HSE06 gives Cs4U3Mo3O20 (P1) a V/N of 20 Å3/atom. Experimentally, it has a volume of 18.76 Å³/atom (diffraction).
r2SCAN predicts that the UMoC2(011) surface (Pnma) has a specific surface energy of 2.4 J m⁻².
r2SCAN+rVV10 predicts that Cs2AgVS4 (Fddd) has a D_calc of 3.79 g/cm3, an energy above the convex hull of competing phases of -38 meV per atom and an energy of cohesion of 3.91 eV per atom.
r2SCAN predicts that NaTiSi2O6 pyroxene (C2/c) (remark: the magnetic order is undecided) has a largest local moment of 0.69 μB, a saturation magnetisation μ_0M_s of 0.11 T and a min(E_non-FM) − E_FM of 0.0 meV per magnetic atom.
r2SCAN predicts that HfTaC (P3m1) has an enthalpy of formation of -0.7 eV per atom.
RPBE gives Ba3Ir4In4 (I-43m) (compare: mixture) a volume calculated with the RPBE functional of 27.21 Å3/atom and an energy of formation E_f at the RPBE level of -0.295 eV per atom.
r2SCAN predicts that MnP-type PdGe (Pnma) has a shear modulus G of 53 GPa and an elastic modulus of 141 GPa.
the study of adsorption in HSE06 (starting from r2SCAN's structures) predicts that the Ag3Au3In(0001) surface (P6_3/m) has a hydrogen adsorption energy calculated with the HSE06 hybrid functional of 0.19 eV, a chlorine adsorption energy calculated with the HSE06 hybrid functional of -0.56 eV and a HSE06 adsorption energy of H relative to that of Cl of 0.75 eV.
r2SCAN+rVV10 gives VNi12Ge3 (P4/mmm) a K_0 of 228 GPa.
r2SCAN predicts that interstitial B (B_{i}) in HfZr5N4 (C2/m) has a single-atom boron binding energy in the host of 1.79 eV, a lattice volume expansion due to a single boron interstitial of 5.4 Å^3 and a M_tot(host cell + one B atom) − M_tot(host cell) of 0.00 μB.
PBE0 predicts that Zn7MnHf8F48 (R-3) (remark: the magnetic order is undecided) has a largest local moment of 4.28 μB and a saturation magnetisation μ_0M_s of 0.06 T.
r2SCAN+rVV10 predicts that ScGeTe3 (R-3) has a magnetic moment of 0.0 μB per atom.
r2SCAN gives the (312) surface of V6CrSi (Pm-3) a specific surface energy of 2.9 J m⁻².
r2SCAN predicts that the ZrSn15S32(02-21) surface (R-3m) has a valence band maximum below the vacuum level of 6.0 eV.
r2SCAN gives SrSbO3 (P2_1/c) a shear modulus G of 59 GPa and an elastic modulus of 155 GPa.
PBEsol gives the Sc2Ir3Al(010) surface (Cmmm) a specific surface energy of 2.1 J m⁻².
r2SCAN gives a neutral Pt vacancy (VPt) in Ca2Pt2Si (Fdd2) (in the platinum-rich limit) a defect formation energy of 2.6 eV.
the study of a defect (r2SCAN, against HSE06's band edges) gives Pd on the Si site (PdSi) in 8H-SiC a defect formation energy for a midgap Fermi level, minimized over the allowed atomic chemical potentials of 5.62 eV.
r2SCAN gives Th3RuTe2 (C2/m) an enthalpy of formation of -1.1 eV per atom.
r2SCAN gives CaAl2Si2-type BaCd2As2 a D_calc of 6.14 g/cm3, an energy above the convex hull of competing phases of -86 meV per atom and an energy of cohesion of 2.79 eV per atom.
HSE06 gives YAG (Y3Al5O12) (Ia-3d) a theoretical E_g of 6.3 eV. Experiment gives Y3Al5O12 (Ia-3d) an optical gap of 6.2 eV (garnet, approximate, ultraviolet absorption).
r2SCAN+U+rVV10 gives lime (CaO) a magnetic moment of 0.0 μB per atom.
HSE06 predicts that LaGaSe2 (R-3m) has a theoretical E_g of 1.4 eV.
r2SCAN gives AgGe63 (P-43m) an enthalpy of formation of 0.0 eV per atom.